First-principles data

With SevenNet-l3i5+D3(BJ) (machine-learned potential), we obtain for Ba₃CaZr₄O₁₂ (No. 111) a V/N of 14.7 Å3/atom.

With revPBE, we obtain for CoPd (P4/mmm) a V/N of 13.7 Å3/atom.

Calculations on Li₄Ag₂BiSb (No. 115) with MACE-MPA-0 (machine-learned potential) yield a V/N of 19.0 Å3/atom.

In the lab, Li2H2SO5 (P21) shows a volume of 10.33 Å³/atom (diffraction). Calculations on Li₂H₂SO₅ (No. 4) with r2SCAN+D4 yield a V/N of 9.9 Å3/atom.

Calculations on antimony monophosphide (No. 39) with PBE+D3(BJ) yield a V/N of 24.0 Å3/atom.

Calculations on TiTa₂Al₉ (No. 69) with r²SCAN yield a V/N of 15.6 Å3/atom.

Calculations on Be₃CdS₃Se (No. 160) with r²SCAN yield a V/N of 17.5 Å3/atom.

With r²SCAN, we obtain for Y₂ScGaN₄ (No. 8) a V/N of 12.8 Å3/atom.

Calculations on Ca3GeS (Pm-3m) with PBE yield a V/N of 29.0 Å3/atom.

Calculations on AlIn₃N₄ (No. 215) with SevenNet-l3i5 (machine-learned potential) yield a V/N of 14.5 Å3/atom.

Calculations on MgSnSiO₅ (No. 38) with rigid-ion Morse (force field) yield a V/N of 11.4 Å3/atom.

With PBEsol, we obtain for NaAgTiWO₆ (No. 146) a V/N of 11.3 Å3/atom.

With PBE, we obtain for TaNbP₂ (No. 44) a V/N of 15.9 Å3/atom.

Calculations on NbCoNiSi2 (I-4m2) with MACE-MPA-0 (machine-learned potential) yield a V/N of 12.7 Å3/atom.

In the lab, PtF4 (Fdd2) shows a volume of 12.71 Å³/atom (293 K, diffraction). With optB88-vdW, we obtain for platinum(IV) fluoride (No. 43) (remark: doubtful: it relaxed to a cell whose proportions differ from the given one's by over 8%) a V/N of 12.6 Å3/atom.

With PBEsol, we obtain for C₂Si (No. 156) a V/N of 8.9 Å3/atom.